Computed values

Within B3LYP, hexagonal Lu5Ge3 (No. 193) is found to have a lattice constant a of 8.343 Å and a lattice constant c of 6.315 Å. In experiments on Lu5Ge3 (P63/mcm), a = 8.24, c = 6.17 Å (hexagonal). hexagonal YInO3 (No. 185) was studied in r2SCANh, where its lattice constant a equals 6.271 Å and its lattice constant c equals 12.250 Å. In the lab, YInO3 (P63cm) shows a = 6.26, c = 12.249 Å (hexagonal YMnO3 type). Be3Al2Si6O18 (P6/mcc) was studied in r2SCAN+D4, where its calculated least direct gap equals 6.24 eV. In experiments on it, the band gap is 8.9 eV (single crystal, 300 K, estimate from VUV reflection and luminescence excitation spectra). A15 Cr3Ga (No. 223) was studied in r2SCAN+rVV10, where its volume equals 14.1 Å³/atom. Experimentally, Cr3Ga (Pm-3n) has a volume of 12.58 Å³/atom (diffraction). Within revPBE+D3, B2 TiOs (Pm-3m) is found to have a volume of 14.2 Å³/atom. In experiments on TiOs (Pm-3m), the volume is 14.61 Å³/atom (diffraction). perovskite KTaO3 was studied in DFT (LDA) (remark: of the electrons alone, at long wavelengths), where its refractive index equals 2.33 and its birefringence equals 0.000. In experiments on it, the refractive index is 2.24 (cubic, single crystal, at 623 nm). stannite Cu2ZnGeSe4 (on the HSE06 structure) was studied in DD-r2SCANH with spin-orbit coupling, where its calculated band gap equals 0.57 eV. Measurements on Cu2ZnGeSe4 (phase not stated) find a band gap of 1.57 eV (300 K, direct, average or recommended value). Within r2SCAN0, K3Ta2AsSe11 (Cc) (on the r2SCAN+rVV10 structure) is found to have a calculated band gap of 2.78 eV.